formula, space group, case, method, remark, result, expt.
D022 TaGa₃, -, "(100) slab, film thickness 3.8 Å", GGA-PBEsol, -, surface energy γ 1.79 J/m², -
hcp Gd, P63/mmc, -, WC, -, net spin moment 7.65 Bohr magnetons per atom, saturation moment per atom = 7.63 μB (low-temperature saturation magnetization)
alpha-quartz SiO₂, No. 154, -, HSEsol, -, theoretical minimum direct band gap 7.779 eV, "SiO2 (P42/mnm): optical gap = 8.75 eV (single crystal, 290 K, optical absorption threshold)"
IrSn₂, No. 225, "(111) slab, film thickness 7.3 Å", GGA-PBEsol, -, electronic density of states near the Fermi level (within about 0.2 eV) 0.529 states/eV per atom, -
TiTaNbC3, Imm2, -, r²SCAN, -, electronic density of states near the Fermi level (within about 0.2 eV) 0.296 states/eV per atom, -
SnGe₇Se₅TeS₂, No. 6, -, LDA, -, effective mass of electrons 0.23 m0, -
BaMg4Si3, P4/mmm, "Ge substituting for Si (9-fold site), 16.7% Ge", r²SCAN, -, electronic density of states near the Fermi level (within about 0.4 eV) 0.126 states/eV per atom, -
GaAs, -, "(110)-cut slab, ~10 Å thick, outermost As replaced by Sb", HSE06@PBE, -, theoretical minimum direct band gap 1.179 eV, -
Tl₃NS₃, No. 160, -, PET-MAD-S 1.6 (machine-learned potential), -, formation energy 0.01 eV atom⁻¹, -
Zn2SeTe, R3m, "Sb substituting for Zn (next to 1 Se and 3 Te), 1 in 14", LDA, "doubtful: the moment doesn't fit the electron count, so bands are partly filled on this k-mesh", net μ_spin per cell 0.779 μB; maximum spin magnetic moment on a single atom 0.145 μB, -
ordered WGe₀.₅Si₁.₅, No. 38, "(010) slab, film thickness 9.2 Å", GGA-PBE, -, workfunction 4.38 eV, -
NaBeAs, No. 194, "(112̄0) slab, film thickness 7.6 Å", HSEsol, -, theoretical minimum direct band gap 2.268 eV, -
ZnSnO3, C2/m, -, GGA-PBE, -, cell parameter a 13.04 angstrom; cell length b 3.276 angstrom; length of lattice vector c 6.175 angstrom; density ρ 6.026 g/cm^3; mean NN distance 1.988 angstrom; β (conventional cell) 104.2 °, -
TiSnS₂Te₂, No. 156, "neutral Te-on-S antisite defect (next to 3 Sn), 24-atom host supercell", PBE+D3(BJ), doubtful, electronic density of states near the Fermi level (within about 0.4 eV) 0.540 states/eV per atom, -
Pt₃Se₄S₂, No. 146, -, GGA-PBEsol, -, cell parameter a 6.400 angstrom; length of lattice vector c 14.52 angstrom; density ρ 9.334 g/cm^3; mean NN distance 2.451 angstrom; mean nearest-neighbour (NN) distance of selenium for a coordination number of 3 2.500 angstrom, -
H₄CdZnO₄, No. 10, -, r2SCAN+D3(BJ), -, cell parameter a 4.537 angstrom; cell length b 3.325 angstrom; length of lattice vector c 5.839 angstrom; density ρ 4.634 g/cm^3; mean NN distance 1.212 angstrom; β (conventional cell) 90.04 °, -
SrZrTe6, Amm2, "sheet, 2 layers", vdW-DF-C09, doubtful, workfunction 4.55 eV, -
SiSn, R-3m, "(10-11) surface, 14.3 Å film, hydrogen-capped", GGA-PBEsol, -, workfunction 4.01 eV, -
Cd₃S₂Se, No. 156, "neutral S-on-Se antisite defect, pure-element reservoirs, 24-atom supercell", MACE-MPA-0+D3(BJ) (machine-learned potential), -, formation energy -0.27 eV, -
GaS, No. 187, "free-standing 2D crystal, 1L", HSE06@PBE, -, electron affinity 3.48 eV, -
NaBeSb, No. 194, "B on the Be site, 1-in-8 doping, with -1.6% equibiaxial strain parallel to (0001)", HSE, -, theoretical energy of the lowest unoccupied state relative to the highest occupied state 0.000 eV, -
WAlN₂, No. 156, -, PET-OMat-S (machine-learned potential), -, formation energy -0.70 eV atom⁻¹, -
ordered WS₁.₅Se₀.₅, No. 156, "neutral S vacancy defect (site 2 of 3), 24-atom host supercell", rev-vdW-DF2, -, average outward displacement of the defect's nearest neighbors -0.053 angstrom; maximum host-atom displacement 0.062 angstrom, -
cubic BaSnO₃, No. 221, "La on the Ba site, site fraction 1/8", GGA-PBEsol, doubtful, ΔE_sub -0.81 eV, -